First-principles data

LiAg (space group Pm-3m), on the lattice of ScAg
functional: WC
density of states within about 0.2 eV of the Fermi energy: 0.302 states/eV per atom
⟨v_F⟩: 9.017 10⁵ m/s

Ge2Sc2Te5 (space group P-3m1), +1.5% uniaxial strain along [0001]
functional: rev-vdW-DF2
theoretical E_g (direct): 0.841 eV

trigonal V2SSe3 (space group P3m1, #156), +2% biaxial strain in the (0001) plane
functional: r2SCAN+rVV10
magnetic moment per atom: 0.32 Bohr magnetons per atom

LiV8O13 (space group P1)
functional: PBE+U
lattice constant a: 6.559 angstrom
b: 6.621 angstrom
unit-cell edge length c: 6.638 angstrom

CuSbF4 (space group Cmmm)
functional: PW91
enthalpy of formation: -1.85 eV/atom

rhombohedral ScB2N3 (space group R-3c, #167)
functional: rev-vdW-DF2
theoretical E_g (direct): 1.161 eV

CdHgSSe (space group Pmm2), +3.6% biaxial strain in the (001) plane
functional: HSE06
theoretical E_g (direct): 0.732 eV

orthorhombic Sn2Si3Ge5 (space group Imm2, #44), +1% biaxial strain in the (001) plane
functional: GFN1-xTB (tight binding)
E_strained − E_unstrained: 1.486 meV atom⁻¹
half-trace of the in-plane stress tensor (compression negative): 0.945 GPa

TiHfCSi (space group R3m), at 6 GPa
functional: PW91
density of states within about 0.2 eV of the Fermi energy: 0.380 states/eV per atom
⟨v_F⟩: 4.992 10⁵ m/s

Fe2O3 (space group R-3c)
functional: PBE
volume per atom: 8.8 Å³ per atom
experiment: volume = 10.09 Å³/atom (diffraction)

Zr2VWS8, sheet
functional: PBEsol
remark: not the ground state
density of states within about 0.2 eV of the Fermi energy: 0.578 states/eV per atom

hexagonal TaNbN2 (space group P-6m2, #187), at 12 GPa
functional: MS2
theoretical E_gap: 0.00 eV